{"compound": "MgCdZn₆O₈", "space_group": "Cm, No. 8", "method": "PBEsol", "computed band gap [eV]": 0.77}
{"compound": "YAlN₂(112̄0) surface", "space_group": "R3̄m, No. 166", "system": "d_slab = 8.0 Å", "method": "HSE06", "computed band gap [eV]": 1.90}
{"compound": "WSn2", "space_group": "P6222", "system": "(0001) surface, 12.5 Å film", "method": "WC", "computed band gap [eV]": 0.00}
{"compound": "Sn₃SSe₅", "space_group": "Cm, No. 8", "experiment": "Sn3SSe5 (alloy, P-3m1): optical gap 1.41 eV (300 K, piezoreflectance)", "method": "HSE06", "computed band gap [eV]": 1.42}